CoAl2 (Fm-3m) was studied in SCAN+rVV10, where its V/N equals 14.4 Å3/atom. Within HSE06+D3, TiSHBr (R3m) (on the lattice of TiSHCl) is found to have a calculated band gap E_g of 1.88 eV. AlCuSTe (Ama2) was studied in rVV10 (remark: doubtful: it includes the strain energy of another functional's geometry), where its heat of formation equals -0.51 eV/atom. Within HSE06+D3, BF2 (P21/c) is found to have a calculated minimum direct energy gap of 6.853 eV. FeNi5 (C2/m) was studied in DFT (PBEsol), where its electronic density of states near the Fermi level (within about 0.2 eV) equals 1.059 states/eV per atom, its spin polarization P close to the Fermi level equals -69.00 % and its largest local magnetic moment (spin contribution) equals 2.643 μ_B. AsCdGdO (P4/nmm) (biaxial ε_∥ = -2.4%, (001) plane) was studied in DFT (r2SCAN), where its net magnetic moment μ equals 1.75 μ_B/atom. C13H10N4Te5 (C2) (-0.75% biaxial strain in the (010) plane) was studied in PET-OMAD-S+D3(BJ) (machine-learned potential) (remark: doubtful: it relaxed to a cell whose proportions differ from the given one's by over 8%), where its elastic strain energy equals 0.196 meV atom⁻¹ and its average in-plane stress (σ_xx + σ_yy)/2 (tensile > 0) equals -0.310 GPa. Ru3V2Y (P4/mmm) (at a pressure of 3 GPa) was studied in DFT (r2SCAN) (remark: doubtful: the average over energy may be far from the value at the Fermi level itself, and can even change the other way), where its electronic density of states near the Fermi level (within about 0.2 eV) equals 0.778 states/eV per atom. Within DFT (PBEsol), NiPt6Rh4Ru (P-1) is found to have an electronic density of states near the Fermi level (within about 0.4 eV) of 1.467 states/eV per atom, a spin polarization P close to the Fermi level of -1.28 % and a largest local magnetic moment (spin contribution) of 0.361 μ_B. Bi2Ir2O7 (bismuth iridate) (Fd-3m) (under uniaxial strain of +1.6% in the [111] direction) was studied in optB88-vdW, where its calculated band gap E_g equals 0.00 eV. Experiment gives unstrained Bi2Ir2O7 (Fd-3m) a band gap of 0 eV (a metal, no gap). Within HLE17, C5N4 (R3c) (at 2 GPa) (remark: doubtful) is found to have a harmonic mean of the directional hole effective masses of 3.648 m0. Lu2ScInN (P4/mmm) (on the lattice of Y2ScInN) was studied in DFT (PBEsol), where its electronic density of states near the Fermi level (within about 0.2 eV) equals 0.457 states/eV per atom, its arithmetic mean of the Voigt and Reuss shear moduli equals 67.74 GPa, its aggregate Young's modulus Y (VRH) equals 159.3 GPa, its C11 equals 166.1 GPa, its C12 equals 26.77 GPa and its C13 equals 42.96 GPa. Within MVS, Ba2ErNbO6 (Fm-3m) is found to have a net magnetic moment μ of 0.30 μ_B/atom. Ru5Pt4 (I4/mmm) was studied in rev-vdW-DF2, where its V/N equals 14.4 Å3/atom. Mg6O8Sn (Fm-3m) was studied in optB88-vdW, where its calculated minimum direct energy gap equals 4.032 eV. CuGeF6 (R-3) was studied in DFT (r2SCAN), where its calculated band gap E_g equals 0.00 eV. CsCu2P (I41/amd) (at a pressure of 0.5 GPa) was studied in AK13, where its calculated band gap E_g equals 1.75 eV. Ag2AlCl6FeI2 (P1) (FM ordering) was studied in DFT (LDA) (remark: doubtful: it includes the strain energy of another functional's geometry), where its heat of formation equals -0.96 eV/atom. Within PBE0@PBE, BiLaO6Sn2 (R-3) (same cell size and shape as LaSn2TaO6) is found to have a calculated minimum direct energy gap of 3.247 eV. Within PET-OMat-S (machine-learned potential), CaMg2CdTe3Se (Cmcm) is found to have a v_t (polycrystal) of 2.248 km/s and a θ_D from the mean sound velocity of 246.4 K. AlB5N4P2 (R3) (biaxial ε_∥ = -0.5%, (0001) plane) was studied in DFT (r2SCAN), where its V/N equals 8.9 Å3/atom. Within PET-OMat-S (machine-learned potential), Au2InSb (P21/m) (P21/m site ordering, fraction of unlike pairs = 40%) is found to have a total energy with respect to the Pm-ordered phase of 2.877 meV atom⁻¹. Within AM05, CGeSi2 (Cmm2) (under uniaxial strain of +2% in the [001] direction) is found to have an electronic density of states near the Fermi level (within about 0.4 eV) of 0.066 states/eV per atom. Within AM05, I5RbZn2 (C2) is found to have an average electron effective mass of 0.38 m0.